Crystal, Space group, System, Theory, Remark, Result, expt.
Sc₄SnC₂Se, P6̄m2, -, TM, -, density of electronic states g(E) within roughly 0.4 eV on either side of the Fermi level 0.241 states/eV per atom, -
AuCu₄, Immm, "neutral vacancy on the Cu sublattice (next to 1 Au and 11 Cu), supercell of 35 atoms", BEEF-vdW, -, density of electronic states g(E) within roughly 0.4 eV on either side of the Fermi level 0.291 states/eV per atom, -
ordered BaSe₁.₅S₀.₅, P1, "neutral vacancy on the Se sublattice (site 3 of 3), supercell of 36 atoms", r²SCAN, -, mean outward relaxation of the nearest neighbours around the defect -0.229 Å; maximum displacement of a host atom from its unrelaxed position 0.234 Å, -
LuScGe2, Pm, -, HSE06, -, theoretical electronic band gap 0.00 eV, -
chalcopyrite zinc tin diarsenide, -, -, HSE06, -, a-axis lattice constant 5.885 Å; lattice parameter c 11.79 Å, "a = 5.851, c = 11.704 Å (chalcopyrite, 298 K)"
ordered Sn₀.₀₆₂₅Ge₀.₈₇₅Si₀.₀₆₂₅, P3m1, "neutral Si-on-Sn antisite defect, 64-site supercell, all Δμ = 0 relative to the elemental phases", r²SCAN+rVV10, doubtful: it includes the strain energy of another functional's geometry, defect formation enthalpy ΔHf -0.25 eV, -
Mg₁₅Mn, P6̄m2, "neutral vacancy on the Mg sublattice (site 3 of 5), supercell of 48 atoms", PBEsol, -, density of electronic states g(E) within roughly 0.4 eV on either side of the Fermi level 0.460 states/eV per atom; spin polarization around the Fermi energy -19.18 %; net magnetic moment of the simulation cell (spin only) 11.38 μ_B; largest local magnetic moment (spin contribution) 3.901 μ_B, -
Zr₂Ti₄NbN₇, R3̄m, -, r²SCAN+SOC, -, E_f -1.79 eV atom⁻¹, -
rhombohedral perovskite LaNiO₃, -, -, optB88-vdW, -, density of electronic states g(E) within roughly 0.4 eV on either side of the Fermi level 0.400 states/eV per atom, -
BaSr3Sb4O14, Amm2, -, r²SCAN, -, volume per atom 14.3 A^3/atom, -
TiWN, I41md, "(110) surface, 7.4 Å film", r²SCAN, -, average nearest-neighbor distance 1.991 Å; distance between the top and bottom atomic planes of the slab 6.090 Å; smallest interatomic separation 1.858 Å, -
silver metaborate, I4̄2d, -, r²SCAN, -, volume per atom 9.2 A^3/atom, -
Ga6Te2Se3S, Cm, "sheet, 2 layers", r²SCAN+D3(BJ), -, cleavage energy 0.29 J/m^2, -
ordered AgGaS₁.₅Te₀.₅, C2, "S-site P (site 1 of 2), substituted fraction x = 1/12", SevenNet-l3i5 (machine-learned potential), -, substitution energy 1.04 eV, -
HfTi2VSe8, P2/m, -, r²SCAN, -, magnetization M 0.11 Bohr magnetons per atom, -
FeCo₄Pt, -, "film with its surfaces parallel to the (101̄0) planes, thickness t ≈ 10 Å", PBEsol, -, a-axis lattice constant 3.986 Å; b-axis lattice constant 5.025 Å; average nearest-neighbor distance 2.325 Å; thickness excluding van der Waals radii 8.985 Å, -
Sr2AuAl7, P4mm, "neutral Sr interstitial, 40-atom cell, from the pure elements", PET-OMAD-S (machine-learned potential), -, defect formation enthalpy ΔHf 3.18 eV, -
osmium(IV) chloride, Cmmm, "Os-site Sb, substituted fraction x = 1/6", MACE-MPA-0 (machine-learned potential), doubtful: it includes the strain energy of another functional's geometry, substitution energy -1.53 eV, -
PtAuAg2, P-6m2, -, PBEsol, -, E_f -0.04 eV atom⁻¹, -
Ir2AlGaO8, Imm2, -, BLYP, doubtful: it includes the strain energy of another functional's geometry, E_f -1.53 eV atom⁻¹, -
β-beryllium monoxide, -, "Be-site Rh, substituted fraction x = 1/16", MS0, -, net magnetic moment of the simulation cell (spin only) 3 μ_B; largest local magnetic moment (spin contribution) 2.201 μ_B, -
Rb₂LiAlH₆, P3̄m1, -, DD-r²SCANH, -, theoretical widest gap in the density of states around EF 5.189 eV; theoretical energy of the lowest unoccupied state relative to the highest occupied state 5.189 eV, -
ordered Rb₂Se₀.₅Te₀.₅, R3̄m, "neutral vacancy on the Rb sublattice (4-fold site), supercell of 24 atoms", B3LYP, -, theoretical energy of the lowest unoccupied state relative to the highest occupied state 0.000 eV; net magnetic moment of the simulation cell (spin only) 1 μ_B; largest local magnetic moment (spin contribution) 0.199 μ_B, -
Rb₃MgH₅, I4/mcm, "Mg-site Sb, substituted fraction x = 1/4", PBEsol, doubtful, theoretical widest gap in the density of states around EF 1.101 eV, -
ordered CdSnP₁.₅Sb₀.₅, C2, -, r²SCAN, -, hole effective mass (harmonic mean over directions) 0.105 m₀, -
ScBiS₃, P2₁/m, "(100) face, film thickness 12.2 Å", HSE06, -, EA 5.78 eV, -
vanadium metal, Im3̄m, "Pt on a lattice site, 12.5% Pt-doped", WC, -, density of electronic states g(E) within roughly 0.4 eV on either side of the Fermi level 1.163 states/eV per atom, -
Ga3AlN4, R3m, "neutral Ga vacancy (site 2 of 3), 32-atom cell", DD-PBE0, -, theoretical widest gap in the density of states around EF 1.573 eV; theoretical energy of the lowest unoccupied state relative to the highest occupied state 1.573 eV; net magnetic moment of the simulation cell (spin only) 3 μ_B; largest local magnetic moment (spin contribution) 0.674 μ_B, "Ga3AlN4 (alloy, P63mc): band gap 3.95 eV (film, 106 nm, 300 K, spectroscopic ellipsometry)"
Au₈AgIn₂, Immm, -, WC, -, density of electronic states g(E) within roughly 0.4 eV on either side of the Fermi level 0.323 states/eV per atom, -
YSc₂Sb₃, I4/mmm, "(100) face, film thickness 6.3 Å", HSE06, doubtful, density of electronic states g(E) within roughly 0.2 eV on either side of the Fermi level 0.282 states/eV per atom, -
Sc₂Zn₃Al, P6₃/mmc, -, HSE06, doubtful: it includes the strain energy of another functional's geometry, E_f -0.40 eV atom⁻¹, -
CaCuP₂, -, "film with its surfaces parallel to the (100) planes, thickness ≈ 10 Å, indices referred to the ordered cell, Y substituted for the outermost Ca", HSEsol, -, theoretical electronic band gap 0.00 eV, -